{"formula": "orthorhombic HgMoTe", "sg": "#69", "xc": "r²SCAN+rVV10", "volume [Å3/atom]": 25.7}
{"formula": "monoclinic AgHgMnCl5", "sg": "#9", "xc": "r²SCAN+rVV10", "volume [Å3/atom]": 23.8}
{"formula": "trigonal Na2Al2O(BO3)2", "sg": "#147", "experiment": "Na2Al2O(BO3)2 (P-31c): volume = 11.78 Å³/atom (diffraction)", "xc": "r²SCAN+rVV10", "volume [Å3/atom]": 13.5}
{"formula": "tetragonal ThIrSi3", "sg": "#107", "xc": "r2SCAN meta-GGA", "volume [Å3/atom]": 17.7}
{"formula": "hexagonal Ti2Mn2SiC3", "sg": "#194", "xc": "r2SCAN meta-GGA", "volume [Å3/atom]": 10.4}
{"formula": "triclinic Fe5Pd2O12", "sg": "#2", "xc": "r²SCAN+U", "volume [Å3/atom]": 10.8}
{"formula": "orthorhombic bismuth pentafluoride", "sg": "#71", "experiment": "BiF5 (I4/m): volume = 15.26 Å³/atom (diffraction)", "xc": "r²SCAN+D4", "volume [Å3/atom]": 18.6}
{"formula": "Na3Fe(PO4)2", "sg": "C2/m", "xc": "r2SCAN meta-GGA", "volume [Å3/atom]": 11.3}
{"formula": "Zr2BS MAX phase", "xc": "r2SCAN meta-GGA", "volume [Å3/atom]": 16.5}
{"formula": "hexagonal La3CuZn2Sn3", "sg": "#189", "xc": "r2SCAN meta-GGA", "volume [Å3/atom]": 26.1}
{"formula": "trigonal RbAu3Se2", "sg": "#164", "experiment": "volume = 28.17 Å³/atom (diffraction)", "xc": "r2SCAN meta-GGA", "volume [Å3/atom]": 29.7}
{"formula": "cubic niobium monoxide", "sg": "#221", "experiment": "volume = 12.44 Å³/atom (diffraction)", "xc": "r2SCAN meta-GGA", "volume [Å3/atom]": 12.5}
{"formula": "trigonal Co8H", "sg": "#164", "xc": "r2SCAN meta-GGA", "volume [Å3/atom]": 9.7}
{"formula": "hexagonal LuHSe", "sg": "#194", "xc": "HSEsol", "volume [Å3/atom]": 15.2}
{"formula": "Cs2TiSb2S6", "sg": "P-3", "xc": "r²SCAN+rVV10", "volume [Å3/atom]": 28.7}
{"formula": "trigonal tellurium dioxide", "sg": "#147", "experiment": "TeO2 (P41212): volume = 14.70 Å³/atom (diffraction)", "xc": "r²SCAN+rVV10", "volume [Å3/atom]": 14.0}
{"formula": "monoclinic RaThTi2O6", "sg": "#4", "xc": "r²SCAN+U", "volume [Å3/atom]": 13.3}
{"formula": "orthorhombic Li2PtO2", "sg": "#71", "xc": "HSE06 hybrid DFT", "volume [Å3/atom]": 10.4}
{"formula": "orthorhombic Rb2CuInCl6", "sg": "#42", "xc": "r²SCAN+rVV10", "volume [Å3/atom]": 26.9}
{"formula": "tetragonal ErFe2B2", "sg": "#139", "experiment": "volume = 11.60 Å³/atom (diffraction)", "xc": "GGA-PBE", "volume [Å3/atom]": 12.0}
{"formula": "monoclinic yttrium(III) chloride", "sg": "#12", "experiment": "volume = 31.05 Å³/atom (diffraction)", "xc": "r²SCAN+rVV10", "volume [Å3/atom]": 30.0}
{"formula": "monoclinic CsTlCr2Cl6", "sg": "#9", "xc": "r²SCAN+U+rVV10", "volume [Å3/atom]": 25.7}
{"formula": "monoclinic RbSc2O3F", "sg": "#11", "xc": "r²SCAN+rVV10", "volume [Å3/atom]": 16.4}
{"formula": "monoclinic CaBe(OH)4", "sg": "#9", "xc": "r²SCAN+rVV10", "volume [Å3/atom]": 8.1}